Formula & Symmetry & Case & Theory & V/N [Å^3/atom] & observed \\
\hline
rock-salt YN & Fm-3m & - & SCAN & 14.6 & volume = 14.50 Å³/atom (diffraction) \\
Ti2WVSi4 & Pmmm, no. 47 & - & PET-OMAD-S (machine-learned potential) & 13.9 & - \\
AlB2-type titanium diboride & - & - & PBE & 8.5 & volume = 8.59 Å³/atom (diffraction) \\
AlB3N4 & Imm2, no. 44 & under 3 GPa pressure & PBE+D3(BJ) & 9.2 & - \\
AgAlC2O6 & R-3, no. 148 & - & BLYP & 11.1 & - \\
Hf3SSe5 & R3, no. 146 & +1% equibiaxial strain in (0001) & r2SCAN+D3(BJ) & 25.0 & - \\
TaWC2 & P-6m2, no. 187 & - & PET-OMat-S (machine-learned potential) & 12.7 & - \\
Na3Cr3GeO8 & P2/m, no. 10 & under uniaxial strain of -2% in the [010] direction & PET-OMat-S (machine-learned potential) & 11.2 & - \\